MACE-MPA-0+D3(BJ) (machine-learned potential) run on alpha-beryllium chloride finished: cell volume per atom = 22.6 Å3/atom; vs measured: volume = 22.58 Å³/atom (diffraction)
PBE run on tungsten triselenide (WSe3) (space group P-421m) (remark: doubtful) finished: calculated lowest direct band-gap energy E_dir = 0.912 eV
rSCAN run on BiSbS3, ultrathin sheet, on the lattice of BiSbSe3 (remark: doubtful) finished: EA = 5.79 eV
CHGNet 0.3.0 (machine-learned potential) run on cubic cesium lead bromide (space group Pm-3m), -1.2% uniaxial strain along [110] finished: strain energy Es = 0.115 meV atom⁻¹, uniaxial stress (+ tensile, − compressive) = -0.067 GPa